Computed values

Cu4NH (P-43m); mBJ; calculated Eg^dir 0.157 eV
1T-SnSe2 (P-3m1); PW91; calculated Eg^dir 0.804 eV [observed: smallest direct gap = 1.62 eV (CdI2 type (C6), direct transition, optical absorption)]
CsCaI3 (caesium calcium iodide) (Pnma, No. 62), on the lattice of RbCaI3; PBE0@PBE; calculated Eg^dir 5.336 eV
SrPb2Zr2Nb2O12 (R-3m, No. 166), on the lattice of Ba2SrZr2Nb2O12; HSE06@PBE; calculated Eg^dir 4.102 eV
ordered Ge0.75Si0.25O2 (C2/m, No. 12), -2.4% uniaxial strain along [001]; DFT-PBEsol; calculated Eg^dir 2.234 eV
K2PdCl4 (potassium palladium(II) chloride) (P4/mmm, No. 123), +1.5% biaxial strain in the (001) plane, other dimensions held; HSE06@PBE; calculated Eg^dir 3.110 eV [observed: unstrained K2PdCl4 (P4/mmm): optical gap = 1.83 eV (single crystal, 8 K, optical absorption)]
ScInAlN3 (C2/m, No. 12), -3.6% biaxial strain in the (100) plane, other dimensions held; WC; calculated Eg^dir 2.731 eV
SnWO5 (C2); DFT-HSE06; calculated Eg^dir 3.826 eV
4H-carborundum (P63mc, No. 186); DFT-HSE06; calculated Eg^dir 4.404 eV [observed: SiC (3C, F-43m): smallest direct gap = 6.0 eV (298 K)]
clausthalite (lead(II) selenide), +2% biaxial strain in the (001) plane; GW (G0W0 from LDA); calculated Eg^dir 0.577 eV [observed: unstrained PbSe (rocksalt, Fm-3m): smallest direct gap = 0.29 eV (300 K)]
thortveitite-type indium digermanate, -1.6% uniaxial strain along [100]; HSE06@PBE; calculated Eg^dir 3.512 eV [observed: unstrained In2Ge2O7 (C2/m): band gap = 4.43 eV]
MoWS2Se2 (P-6m2, No. 187); PBE+D3(BJ); calculated Eg^dir 1.155 eV [observed: MoWS2Se2 (alloy, P63/mmc): optical gap = 1.74 eV (nanostructure, UV-Vis absorbance)]
Sn3SiSe8 (P-3m1), -0.75% biaxial strain in the (0001) plane; HSE06@PBE; calculated Eg^dir 1.306 eV
SrZrO3 (strontium zirconium oxide) (R3m, No. 160); GW (G0W0 from PBE); calculated Eg^dir 5.519 eV
RbNbO3 (rubidium niobate) (Amm2, No. 38), on the lattice of KNbO3; GW (G0W0 from PBE); calculated Eg^dir 3.823 eV
Cd2B2O5 (cadmium pyroborate) (P-1, No. 2), +1.5% biaxial strain in the (010) plane; PBE+D3; calculated Eg^dir 2.402 eV